Simulation summary

Calculations on Ba2ThS6 (space group No. 137) with HISS yield a calculated band gap Eg of 2.84 eV. Experimentally, it has a band gap of 2.46 eV (optical measurement). With DFT-HSE06, we obtain for Sc2HfZr2Co2 (space group P1) (remark: doubtful: it includes the strain energy of another functional's geometry) an enthalpy of formation of -0.05 eV/atom. Calculations on LaNb2O6(1 1 0) (space group No. 12) (film thickness 14.7 Å) with DFT-r2SCAN yield a calculated direct band gap of 0.829 eV. Calculations on a substitutional Br impurity at the Se site (Br(Se)) (next to 2 Mo and 1 Sn) in a sheet of SnMoSe4 (1 out of 24) with SCAN+rVV10 (remark: doubtful) yield an E_vac − EF of 5.55 eV.